First-principles data

We ran r²SCAN+rVV10 on rhombohedral Cs₃Ag₃As₂ (space group #166) and found that its volume per atom is 32.1 Å³/atom. We ran r²SCAN+rVV10 on orthorhombic Tl₂TeS₃ (space group #62) and found that its volume per atom is 32.2 Å³/atom. As measured, it has a volume of 27.41 Å³/atom (293 K, diffraction). We ran DFT-r2SCAN on cubic Sc₂RuIr (space group #225) and found that its volume per atom is 16.4 Å³/atom. When C4H4O2N4 (space group Fmmm) is calculated with HSE06+D3, the volume per atom is 9.3 Å³/atom. We ran r²SCAN+rVV10 on monoclinic MgGa₂I₈ (space group #12) and found that its volume per atom is 39.2 Å³/atom. When monoclinic Na₄SnO₃ (space group #9) is calculated with r²SCAN+rVV10, the volume per atom is 16.3 Å³/atom. We ran DFT-r2SCAN on trigonal LiYZnN₂ (space group #156) and found that its volume per atom is 11.6 Å³/atom. When rhombohedral Sr₄Bi₂Te₃I₂ (space group #166) is calculated with optB86b-vdW, the volume per atom is 39.1 Å³/atom.